First-principles data

## Sc4In2AlN7 (Cm), neutral In vacancy (site 2 of 2), 42-atom cell
r²SCAN results
mean outward shift of the defect site's first shell of neighbours: 0.079 Å
largest shift of a host atom: 0.108 Å

## Co4 Ni3(100) slab (No. 71), 6.1 Å thick film
GGA-PBEsol results
magnetic moment: 1.33 μB/atom

## Au6 Cu1 In4 Pd5 (No. 69)
GGA-PBEsol results
remark: doubtful
density of states within about 0.4 eV of the Fermi level: 0.364 states/eV per atom
energy of mixing from Pd3Au3In2 and Cu3Au3In2 in the Pmmm structure: 4.654 meV/atom

## MoPtPdNi (P4mm), neutral Pt-on-Ni antisite, 32-atom cell
GGA-PBEsol results
density of states within about 0.4 eV of the Fermi level: 0.889 states/eV per atom

## Ag1 In1 La1 Mg1 (No. 216)
GGA-PBEsol results
lowest optical phonon at the zone centre (negative if imaginary): 76.49 cm⁻¹

## Mo1 S6 Te2 W3 (No. 156), neutral Te vacancy defect (next to 3 W), vs. pure elements, 36 atoms/cell
MACE-MPA-0+D3(BJ) (machine-learned potential) results
formation energy: 1.04 eV

## Br4 Cl2 Rb2 Te1(101) slab (No. 87), 6.1 Å thick film
r²SCAN+D4 results
electron affinity: 3.67 eV

## Pt2 Sr1 Zr2 (No. 139), neutral native Pt interstitial, vs. pure elements, 25 atoms/cell
r²SCAN+D3(BJ)+SOC results
remark: doubtful: it includes the strain energy of another functional's geometry
formation energy: -0.70 eV

## Li2TlCl3 (Immm), (010) surface, 7.7 Å film
GGA-PBEsol results
ionization potential: 6.15 eV

## Cs2SnCl2I2 (I4/mmm)
HSE12s results
calculated smallest direct gap: 2.094 eV
experiment: optical gap = 2.62 eV

## Ca1 Cu3 Ge1 O12 Si3 (No. 148)
r²SCAN+rVV10 results
hole mass (harmonic mean over directions): 4.365 m_e
largest spin moment on one atom: 0.689 μB
energy of mixing from CaCu3Ge4O12 and CaCu3Si4O12 in the Im-3 structure: 5.890 meV/atom

## Zr2TiMoC4 (R3m), Ge substituting for C (next to 3 Mo and 3 Zr), 1 in 16
r²SCAN results
remark: doubtful: the cell, or its vacuum, may be too small for this result
mean distance from the doped site to its 6 nearest neighbours: 2.510 Å

## Mn2Ga2Si, (0001) film, about 10 Å thick (on the ordered crystal's own axes), with In for the outermost Ga
vdW-DF-cx results
magnetic moment: 0.79 μB/atom

## Hf5 Pd3(110) slab (No. 123), 6.9 Å thick film
r²SCAN results
calculated band gap: 0.00 eV

## Bi2 Cl1 S4 Sc1(010) slab (No. 12), 3.9 Å thick film
r²SCAN+D3(BJ)-ATM results
remark: doubtful: it includes the strain energy of another functional's geometry
surface energy: 0.40 J/m2

## InP (P42/mnm), (001) surface, 6.2 Å film
HISS results
remark: doubtful: it includes the strain energy of another functional's geometry
surface energy: 0.78 J/m2
experiment: InP (F-43m): surface energy = 0.86 J/m² ((110) face, fracture surface energy)